DFT results

With r2SCAN+rVV10, we obtain for ScP3O9 (space group Cc) a cell volume per atom of 13 Å³ per atom. As measured, ScP3O9 (I-43d) has a volume of 14.24 Å³/atom (diffraction). With DFT (r2SCAN), we obtain for cubic ReWTa$_2$ (331) (space group Fm$\bar{3}$m) an electron work function of 4.4 eV. Calculations on monoclinic Ti$_5$MgN$_6$ (space group C2/m) with DFT (r2SCAN) yield a rigidity modulus of 201 GPa and a Young's modulus of 485 GPa. With DFT (r2SCAN), we obtain for tetragonal AlGaCu$_2$S$_4$ (space group I$\bar{4}$) a calculated E$_g$^dir of 1.71 eV. Calculations on trigonal Al$_3$Mn$_4$Ti$_2$ (space group P$\bar{3}$m1) with DFT (r2SCAN) yield a density ρ of 5.14 g/cc, an energy relative to competing phases of 23 meV atom⁻¹, a cohesive energy (E$_{coh}$) of 3.98 eV/atom and a D(E$_F$) of 0.47 per eV per atom. With DFT (r2SCAN), we obtain for rhombohedral AgLi$_3$F$_6$ (space group R3) a formation energy of -2.4 eV/atom. Calculations on monoclinic Ti$_5$Te$_8$ (11$\bar{1}$) (space group C2/m) with DFT (r2SCAN) yield an IP of 4.8 eV. With DFT (r2SCAN), we obtain for Li4(OH)3Br (space group P21/m) a formation energy of -1.7 eV/atom. With DFT (r2SCAN), we obtain for 2H-copper aluminum oxide a rigidity modulus of 89 GPa and a Young's modulus of 230 GPa. Calculations on cubic Sr$_3$B$_2$N$_4$ (space group Pm$\bar{3}$m) with diffusion Monte Carlo on cohesion (with LDA's fixed nodes) yield a cohesive energy E$_{coh}$ from diffusion quantum Monte Carlo of 5.30 eV/atom. Calculations on cubic ZnSO$_4$ (zinc sulfate) (space group F$\bar{4}$3m) with DFT (r2SCAN) yield a cell volume per atom of 20 Å³ per atom. Experimentally, ZnSO4 (Pnma) has a volume of 11.55 Å³/atom (diffraction). With DFT (r2SCAN), we obtain for CaAl2O4 (space group P21) a formation energy of -3.3 eV/atom. Measurements on CaAl2O4 (orthorhombic) find a formation enthalpy of -2326 kJ/mol. With r2SCAN+rVV10, we obtain for monoclinic Nb$_4$Bi$_5$AgO$_{18}$ (space group Cm) a formation energy of -2.1 eV/atom. Calculations on orthorhombic Rh$_5$Ca$_2$B$_4$ (space group Fmmm) with DFT (r2SCAN) yield a density ρ of 7.08 g/cc, an energy relative to competing phases of 4 meV atom⁻¹, a cohesive energy (E$_{coh}$) of 5.80 eV/atom and a D(E$_F$) of 0.38 per eV per atom. Calculations on monoclinic Ni$_2$Zr$_2$Hf$_3$ (201) (space group C2/m) (spin-unpolarized) with DFT (r2SCAN) yield a surface energy of 2.0 J/m2. With hybrid DFT (HSE06), we obtain for tetragonal PbO$_2$ (lead dioxide) (space group I$\bar{4}$2d) a calculated E$_g$ of 1.8 eV. Experiment gives PbO2 (β, P42/mnm) an optical gap of 1.7 eV. With DFT (r2SCAN), we obtain for cubic AlNi$_6$Mn (space group Fm$\bar{3}$m) a rigidity modulus of 98 GPa and a Young's modulus of 252 GPa. Calculations on cubic RuMoV$_2$ (space group Fm$\bar{3}$m) with DFT (r2SCAN) yield a rigidity modulus of 123 GPa and a Young's modulus of 319 GPa. Calculations on trigonal GaCr$_5$ (11$\bar{2}$0) (space group P$\bar{3}$m1) with DFT (r2SCAN) yield an electron work function of 4.7 eV. Calculations on trigonal AlMgLiH$_6$ (space group P321) with r2SCANh yield a formation energy of -0.3 eV/atom. Experimentally, AlMgLiH6 (P321) has a formation enthalpy of -186.4 kJ/mol, or -0.2147 eV/atom. With AFQMC on cohesion (against r2SCAN), we obtain for chalcopyrite magnesium silicon arsenide an auxiliary-field quantum Monte Carlo correction to the cohesive energy of 0.01 eV/atom. With r2SCAN+D4, we obtain for VSe4I (space group C2/c) a cell volume per atom of 28 Å³ per atom. With DFT (r2SCAN), we obtain for tetragonal Ga$_2$MgGeN$_4$ (112) (space group I$\bar{4}$2m) (remark: may be polar) a surface energy of 2.6 J/m2. Calculations on AlGeTe (space group R-3m) with r2SCAN+rVV10 yield a net magnetic moment μ of 0.0 μB per atom. With hybrid DFT (HSE06), we obtain for double perovskite MoMgBa$_2$O$_6$ a Heyd–Scuseria–Ernzerhof (HSE06) bulk modulus B of 133 GPa, a shear modulus (HSE06) of 80 GPa and a modulus of elasticity (HSE06) of 200 GPa. Calculations on InAl2N3 (space group Cmc21) with G0W0@r2SCAN yield a min. E$_g$^dir (G0W0, r2SCAN start) of 3.96 eV and a minimum direct gap minus fundamental gap from G0W0 on top of r2SCAN of 0.00 eV. Calculations on rhombohedral Pd$_3$S$_8$ (21$\bar{3}$1) (space group R$\bar{3}$) with DFT (r2SCAN) yield a surface energy of 0.4 J/m2. With DFT (r2SCAN), we obtain for zinc-blende indium antimonide (space group F$\bar{4}$3m) a cell volume per atom of 35 Å³ per atom. As measured, it has a volume of 33.98 Å³/atom (diffraction). Calculations on tetragonal CoSr$_2$N$_2$ (space group I4/mmm) with DFT (r2SCAN) yield a formation energy of -0.7 eV/atom. With DFT (r2SCAN), we obtain for antiperovskite InCo$_3$N (310) a surface energy of 1.5 J/m2. Calculations on tetragonal Ga$_2$Co$_4$FeV (space group P4/mmm) (double counting: fixed, bands: r2scan, kelvin: 600) with r2SCAN+DMFT at 600 K with a fixed double counting, paramagnetic yield a paramagnetic DMFT band gap of 0.0 eV, a long-time local moment from DMFT of 2.58 μ_B and an equal-time local moment from DMFT of 2.789 μ_B. With DFT (r2SCAN), we obtain for hexagonal Rh$_6$HfSi$_3$P (space group P$\bar{6}$m2) a density ρ of 9.87 g/cc, an energy relative to competing phases of 53 meV atom⁻¹, a cohesive energy (E$_{coh}$) of 6.04 eV/atom and a D(E$_F$) of 0.41 per eV per atom.